Computed values

formula  space group  system  theory  remark  conduction band minimum below the vacuum level [eV]  experiment
Ag$_{2}$BaSe$_{4}$Sn  I222  (010) face, 3.9 Å thick film  r2SCAN+rVV10  -  3.86  -
BaCa$_{2}$S$_{3}$  P$\bar{3}$m1  (11$\bar{2}$0) face, 4.1 Å thick film  HSE06@PBE  -  1.60  -
Hf$_{3}$S$_{5}$Se  -  two-dimensional crystal  HSE  -  4.77  -
zinc-blende silicon carbide  -  (110) face, slab thickness 9.3 Å, H-passivated  MS2  -  2.97  -
Ca$_{3}$H$_{2}$I$_{4}$  I4/mmm  (100) face, 17.9 Å thick film  r²SCAN  -  3.37  -
β-silicon nitride  -  (0001) face, 4.4 Å thick film  PBE+D3  -  4.51  Si3N4 (amorphous): electron affinity 2 eV
LuNaSSe  I4$_{1}$md  (100) face, 11.2 Å thick film  GGA-PBE  -  2.83  -
CdHg4Se4Te  Imm2  (010) surface, 9.0 Å film  r²SCAN  -  4.69  -
ordered AlP$_{0.5}$As$_{0.25}$Sb$_{0.25}$  Cm  (010) face, 10.1 Å thick film  HSE  -  4.34  -
AgCl$_{3}$Cu$_{2}$  I$\bar{4}$m2  (100) face, 7.5 Å thick film  GGA-PBEsol  -  4.34  -
GeSe2  I-42d  (110) surface, 10.7 Å film  HSE  -  4.47  -
AlGaInP$_{3}$  P3m1  (11$\bar{2}$0) face, 4.0 Å thick film  GGA-PBE  -  3.68  -
BaO$_{6}$SbTa  P312  (11$\bar{2}$0) face, 5.4 Å thick film  HSE06@PBE  -  3.27  -
rutile-type silica  -  (110) face, 6.0 Å thick film  PBE+D3(BJ)  -  4.04  SiO2 (amorphous): electron affinity 0.9 eV (298 K)
portlandite CaH$_{2}$O$_{2}$  -  two-dimensional crystal, 3 monolayers  PBE+D3(BJ)  -  1.14  -
ordered AlP$_{0.5}$Sb$_{0.5}$  R3m  (11$\bar{2}$0) face, 4.1 Å thick film  PBE+D3  -  3.64  -
ordered Ga$_{0.5}$Al$_{0.5}$N  R3m  (11$\bar{2}$0) face, 7.9 Å thick film  DFT-LDA  -  4.02  -
GaBSb2  R3m  (11-20) surface, 4.1 Å film  GGA-PBE  -  4.12  -
KLaO$_{6}$Ti$_{2}$  I$\bar{4}$2m  (100) face, 10.9 Å thick film  GGA-PBEsol  -  3.76  -
Cd$_{2}$O$_{8}$Sn$_{3}$  C2/m  (100) face, 10.6 Å thick film  SCAN  -  4.44  -
tetradymite-type Sb2SeTe2  R-3m  sheet, 3 layers  PBE+D3(BJ)  -  4.37  -
orthorhombic magnesium silicon nitride  Pna2$_{1}$  (010) face, 6.5 Å thick film  r²SCAN  -  2.39  -
zinc-blende cadmium telluride  -  (110) face, 7.0 Å thick film  revPBE  -  3.56  CdTe (F-43m): electron affinity 4.28 eV
SSeW  -  two-dimensional crystal  DFT-LDA  doubtful  3.66  -